LDA run on RuRh2Zn (Cmmm) (remark: doubtful: it includes the strain energy of another functional's geometry) finished: enthalpy of formation = -0.06 eV/atom
revTPSS run on Mo2B3 (Imm2) finished: density of electronic states g(E) within roughly 0.2 eV on either side of the Fermi level = 0.330 states/eV per atom
PBEsol+SOC run on Fr2AgGaF6 (Fm-3m) (remark: doubtful: it includes the strain energy of another functional's geometry) finished: enthalpy of formation = -2.39 eV/atom
r²SCAN run on Ti3GaAl2 (Cmmm) finished: enthalpy of formation = -0.48 eV/atom
r²SCAN run on Rh6CuNiAl4 (I4/mmm), -0.75% biaxial strain in the (100) plane finished: lattice parameter c = 17.58 Å, mass density = 9.111 g/cm3, average nearest-neighbor distance = 2.529 Å, shortest Cu–neighbor distance in the first coordination shell = 2.549 Å, d_max from Cu to its first coordination shell = 2.965 Å, strain perpendicular to the (100) plane = 0.554 %
HSE06 run on Au5Cu3 (P4/mmm) finished: calculated bandgap = 0.00 eV
GGA-PBEsol run on HfZrCuZn (P4mm) finished: bulk elastic modulus = 127 GPa
LDA run on ordered YP0.25Sb0.75 (Cmmm) finished: density of electronic states g(E) within roughly 0.2 eV on either side of the Fermi level = 0.150 states/eV per atom
MACE-MPA-0+D3(BJ) (machine-learned potential) run on SnPt3S6Se2 (P3m1) (remark: without LO-TO splitting) finished: highest phonon wavenumber at q = 0 (without LO–TO splitting) = 330 cm-1
r2SCAN+D3(BJ) run on ordered Hf0.25Ti0.75NBr (Pm) finished: conduction-band effective mass = 1.30 m₀
GGA-PBEsol run on ZrGeSb (P4/nmm), uniaxial strain ∥ [001]: +2% finished: lowest zone-centre optic mode frequency (negative when imaginary) = 98.23 cm-1
r²SCAN run on TaSi5Mo2Ru4 (I4/mmm) finished: average volume per atom = 13.4 Å³/atom
SevenNet-0 (machine-learned potential) run on CsLi2Bi (Pmmn) finished: enthalpy of formation = -0.46 eV/atom
r2SCAN+rVV10 run on Mn2Mo (I4/mmm) (remark: doubtful) finished: density of electronic states g(E) within roughly 0.2 eV on either side of the Fermi level = 0.907 states/eV per atom, mean Fermi speed = 2.790 10⁵ m/s, spin polarization near EF = -42.75 %, maximum atom-resolved spin moment = 3.212 μ_B
r²SCAN run on Zn3TeS2 (I212121), +2% biaxial strain in the (001) plane finished: average volume per atom = 20.7 Å³/atom
GGA-PBEsol run on ordered InP0.25As0.25Sb0.5 (P-4m2) finished: enthalpy of formation = -0.09 eV/atom
r²SCAN run on Sc2InAl2N5 (R-3m), at 8 GPa finished: lowest zone-centre optic mode frequency (negative when imaginary) = 109.5 cm-1, lattice thermal conductivity at 300 K, averaged over x, y and z = 16.52 W/m·K, lattice thermal conductivity perpendicular to the c axis at 300 K = 19.10 W/m·K, κph ∥ c at 300 K = 11.35 W/m·K, average lattice thermal conductivity of the isotopically pure crystal at 300 K = 16.53 W/m·K
GGA-PBEsol run on zirconium orthogermanate (I41/amd), (001) biaxial strain, ε = -1% (remark: without LO-TO splitting) finished: highest phonon wavenumber at q = 0 (without LO–TO splitting) = 898 cm-1 [expt.: unstrained ZrGeO4 (I41/a): highest zone-centre phonon 802 cm⁻¹ (powder, Raman spectroscopy)]
B3PW91 run on Ba3Lu4O9 (R3), +2.4% biaxial strain in the (10-10) plane finished: calculated bandgap = 5.20 eV [expt.: unstrained Ba3Lu4O9 (R3): band gap 5.64 eV (powder, diffuse reflectance)]
r²SCAN run on BaHfN2 (I-42d) finished: hole effective mass (harmonic mean over directions) = 0.804 m₀
HISS run on LaPtAsO6 (P312) finished: average volume per atom = 12.7 Å³/atom
DSH run on BaSi4O9 (C2) finished: calculated minimum direct band gap = 8.272 eV
r2SCAN+D3(BJ) run on silicon(IV) fluoride (I-43m), under an applied pressure of 2 GPa (remark: doubtful) finished: lattice parameter along the a axis = 5.083 Å, volume change = -11.40 % [expt.: SiF4 (I-43m) at ambient pressure: a = 5.41 Å (128 K)]
GGA-PBEsol run on SrCa2F6 (P-31m) (remark: without LO-TO splitting) finished: highest phonon wavenumber at q = 0 (without LO–TO splitting) = 388 cm-1